| crystal | symmetry | system | method | remark | calculated smallest direct gap [eV] | expt. |
|---|---|---|---|---|---|---|
| monoclinic HfGeSi2O8 | P2, no. 3 | - | HSE06@PBE | - | 5.633 | - |
| rhombohedral BaTiO3 | R3m | +3% biaxial strain in the (0001) plane | GW (G₀W₀@LDA) | - | 5.051 | unstrained BaTiO3 (tetragonal, P4mm): smallest direct gap = 3.13 eV (single crystal, 298 K, from k^2 extrapolation, optical absorption edge) |
| trigonal Ge5Si7 | P3m1, no. 156 | -2% [1-100] uniaxial strain | HSE06 | - | 1.059 | - |
| orthorhombic SnMgO2 | Imma, no. 74 | -3.6% [010] uniaxial strain | LAK | - | 1.664 | - |
| trigonal tellurium | - | +2% (0001) biaxial strain, out-of-plane dimension fixed | HSE06 | - | 0.752 | unstrained Te (P3221): band gap = 0.33 eV |
| Tl2SnPbI6 | P4/m | - | PBE | - | 1.096 | - |
| SnSSe | P63mc | +1.6% biaxial strain in the (0001) plane | B3PW91 | - | 1.908 | - |
| Ge3SiO8 | Cmmm | +3% biaxial strain in the (001) plane, other dimensions held | HSE06@PBE | - | 3.530 | - |
| orthorhombic TiHfSn2O6 | Amm2, no. 38 | - | BLYP | - | 2.122 | - |
| orthorhombic NbTaK2O6 | Amm2, no. 38 | - | PBE0@PBE | - | 4.731 | - |
| Pt3TeSSe4 | - | 2D sheet, uniaxial strain εxx = +1.6%, x ∥ shortest lattice vector | SCAN | - | 1.487 | - |
| monoclinic AlInYN3 | P21, no. 4 | sheared by +1.2% between the [100] and [010] axes | PBE0 | - | 4.056 | - |
| rhombohedral SrBaO2 | R-3m, no. 166 | - | BLYP | - | 2.731 | - |
| ScBiO2Te | I4mm | on the lattice of ScBiO2Se | PBE | - | 1.895 | - |
| orthorhombic CuSbS2 (copper antimony disulfide) | Pnma, no. 62 | - | HSE06 | - | 1.801 | smallest direct gap = 1.6 eV (300 K, optical absorption) |
| hexagonal LiNaS2 | P63/mmc, no. 194 | - | rSCAN | - | 1.665 | - |
| orthorhombic AlB3N4 | Imm2, no. 44 | at 2 gigapascals | HSE06@PBE | - | 4.003 | - |
| B5AlN6 | R3 | +2% uniaxial strain along [0001] | HSE06@PBE | - | 6.990 | - |
| Ga2In2SSe3 | - | 2D sheet, under an in-plane biaxial strain of -0.75% | PBEsol | - | 1.886 | - |
| cubic LiK2SbCl6 | Fm-3m, no. 225 | - | r2SCAN | - | 3.700 | - |
| trigonal GeSi5 | P3m1, no. 156 | - | rSCAN | - | 1.732 | - |
| monoclinic Li4GeSiSe6 | Cm, no. 8 | in the unit cell of Li4GeSiS6 | HSEsol | - | 2.735 | - |
| monoclinic HfO2 (hafnium oxide) | C2/m, no. 12 | - | HSE06@PBE | - | 7.160 | HfO2 (phase not stated): smallest direct gap = 5.9 eV |
| rhombohedral YKS2 | R-3m, no. 166 | - | PBE0@PBE | - | 4.931 | - |
| trigonal SnZrS3Se | P3m1, no. 156 | in the unit cell of VSnS3Se | r2SCAN+rVV10 | doubtful: the gap is so narrow that the bands may be crossed or inverted | 1.179 | - |
| ZrPI | - | 2D sheet, under an in-plane biaxial strain of +2% | r2SCAN | - | 2.179 | - |
| SnZrS4 | - | 2D sheet | HSE06 | - | 1.819 | - |
| orthorhombic AlGaInAs3 | Imm2, no. 44 | - | HSE06@PBE | - | 1.213 | - |
| arsenopyrite-type RuSbS | - | uniaxial strain ∥ [010]: +1.5%, transverse dimensions constant | HSE06@PBE | - | 1.783 | - |
| trigonal PtSnS3Se | P3m1, no. 156 | (0001) in-plane biaxial strain of +1.6% | PBEsol | - | 1.051 | - |
| monoclinic SnGe3S2Se2 | Pm, no. 6 | (001) in-plane biaxial strain of +0.8% | PBE0@PBE | - | 2.099 | - |
| trigonal Mo2WS4Se2 | P3m1, no. 156 | +1.5% [1-100] uniaxial strain | PBE0@PBE | - | 2.225 | - |